Computed values

- Pd16Zr6Ge7 (Fm-3m, no. 225): r2SCAN volume per atom 16.2 Å3/atom
- NaSr8Cu3As7O32S (P1, no. 1): r²SCAN+U volume per atom 15.4 Å3/atom
- CsY8Zr2Co2Ni6Bi8Te4 (Pm): r²SCAN+rVV10 volume per atom 26.5 Å3/atom
- Mo6Zn3Rb2O16 (P-3m1, no. 164): r2SCAN volume per atom 13.1 Å3/atom
- orthorhombic WO2: r²SCAN+U volume per atom 10.9 Å3/atom [measured: WO2 (P21/c): volume 11.09 Å³/atom (diffraction)]
- CdZnBe2Te4 (Pc): r²SCAN+rVV10 volume per atom 26.5 Å3/atom
- Ga2Pt3Si4 (Pmmn, no. 59): r2SCAN volume per atom 16.3 Å3/atom
- GaTaAs (P4/nmm, no. 129): r2SCAN volume per atom 16.9 Å3/atom
- GeNb2O6 (Cc, no. 9): r2SCAN volume per atom 12.8 Å3/atom
- AgSO4 (Pnma, no. 62): r2SCAN volume per atom 13.5 Å3/atom
- Al5AgTe8 (P-42m, no. 111): r²SCAN+rVV10 volume per atom 31.2 Å3/atom
- SnSc17Se18S18 (P1, no. 1): r2SCAN volume per atom 21.7 Å3/atom
- Zn7HgMg24O32 (P4/mmm, no. 123): r2SCAN volume per atom 9.6 Å3/atom
- Al7Zr2Ba2As (P-3m1, no. 164): PBEsol volume per atom 23.9 Å3/atom
- Rb2Y3BO4N2 (R-3m): r2SCAN volume per atom 16.1 Å3/atom
- AgInSi2O6 (C2/c): HSE06 volume per atom 12.1 Å3/atom